Simulation summary

crystal, symmetry, theory, remark, ΔHf [eV atom⁻¹], observed
B3 BeSe, -, SCAN, -, -0.9, -
ZnBr2, "I41/acd, no. 142", rVV10, -, -0.9, formation enthalpy = -328.65 kJ/mol (298.15 K)
NbSe3, P21/m, BLYP, it relaxed far from the starting structure, -0.6, -
EuCd2P2, "P-3m1, no. 164", RPBE, -, -0.6, -
half-Heusler ZrCoSb, "F-43m, no. 216", DFT (r2SCAN), -, -0.8, -
FeSi-type PdGa, -, MS2, -, -0.7, "formation enthalpy = -143 kJ/mol, or -0.742 eV per atom (give or take 0.024, by high-temperature direct synthesis calorimetry)"
Li2SiO3, "Cmc21, no. 36", vdW-DF2, -, -2.8, formation enthalpy = -1648.1 kJ/mol (298 K)
modified-fluorite RuO2, -, r²SCANh, -, -1.1, "RuO2 (tetragonal, P42/mnm): formation enthalpy = -305 kJ/mol (298 K)"
hexagonal Fe2P, -, r²SCAN0, -, -0.3, formation enthalpy = -38.5 kcal/mol (298 K)
Li2ZrF6, P-31m, BEEF-vdW, -, -3.6, -
SmBiW2O9, "Pnma, no. 62", DFT (PBE), -, -2.3, -
NaSb, "P21/c, no. 14", revPBE, -, -0.3, formation enthalpy = -66.11 kJ/mol (selected value of Hultgren et al.)
double perovskite Ba2MgWO6, Fm-3m, rVV10, -, -3.0, -
Sr2Bi2O5, "Pnma, no. 62", rev-vdW-DF2, -, -2.1, -
PbFe12O19, P63/mmc, "r²SCAN+U, corrected for spin-orbit coupling", -, -1.6, -
Bi2Mo3O12, P21/c, "r²SCAN, corrected for spin-orbit coupling", -, -1.8, -